Computed values

We ran r2SCAN meta-GGA on rhombohedral HfIn₃O₆ (R3̄) and found that its volume is 14 Å³ per atom.
When monoclinic Ir₂SnBaO₆ (C2/m) is calculated with HSE06 hybrid DFT, the volume is 16 Å³ per atom.
When orthorhombic VTa₂N₅ (Cmcm) is calculated with r2SCAN meta-GGA, the volume is 12 Å³ per atom.
When trigonal NiCo₄TiHf₄CaSb₆ (P3m1) is calculated with r2SCAN meta-GGA, the volume is 20 Å³ per atom.
When rhombohedral Ga₃Cu₄ (R3m) is calculated with r2SCAN meta-GGA, the volume is 14 Å³ per atom.
We ran r2SCAN meta-GGA on Ti2WZn (Fm-3m) and found that its volume is 16 Å³ per atom.
When cubic Be₃MgTe₄ (P4̄3m) is calculated with r2SCAN+rVV10, the volume is 25 Å³ per atom.
When triclinic MoNaO₂ (P1̄) is calculated with r2SCAN meta-GGA, the volume is 11 Å³ per atom.
We ran r2SCAN meta-GGA on Pt2Bi3Sb (R-3) and found that its volume is 25 Å³ per atom.
We ran DFT (PBEsol) on Mg5Al16O3 (I4/mmm) and found that its volume is 15 Å³ per atom.
When cubic Zn₃Sc (Pm3̄m) is calculated with r2SCAN meta-GGA, the volume is 16 Å³ per atom.
We ran r2SCAN+rVV10 on rhombohedral KB₄N₄ (R3m) and found that its volume is 18 Å³ per atom.
When NiHfO3 (R3c) is calculated with r2SCAN+U, the volume is 11 Å³ per atom.
When orthorhombic CuTe₂ (Pnma) is calculated with DFT (PBEsol), the volume is 23 Å³ per atom.
We ran r2SCAN meta-GGA on tetragonal Zn₂CsAs₂ (I4/mmm) and found that its volume is 26 Å³ per atom.
When orthorhombic GeSe₂ (Ibam) is calculated with HSE06+D3, the volume is 27 Å³ per atom.
When cubic Li₂NaP (Fm3̄m) is calculated with r2SCAN+rVV10, the volume is 15 Å³ per atom.
We ran r2SCAN+U on monoclinic RhAu₂FeO₄ (P2/m) and found that its volume is 13 Å³ per atom.
We ran r2SCAN meta-GGA on trigonal Sn₄In₁₇Mg₄Y₅N₃₀ (P3) and found that its volume is 15 Å³ per atom.
When orthorhombic Ta₂HfSb (Cmcm) is calculated with DFT (PBEsol), the volume is 20 Å³ per atom.
We ran r2SCAN meta-GGA on triclinic Nb₂Be₂O₇ (P1̄) and found that its volume is 10 Å³ per atom.
We ran r2SCAN meta-GGA on tetragonal GaZn₂CuTe₄ (I4̄) and found that its volume is 28 Å³ per atom.
We ran r2SCAN meta-GGA on MnP-type WP (Pnma) and found that its volume is 15 Å³ per atom. As measured, it has a volume of 14.39 Å³/atom (diffraction).
When tetragonal GaZnLiGeP₂S₂ (P4̄2₁m) is calculated with HSE06 hybrid DFT, the volume is 20 Å³ per atom.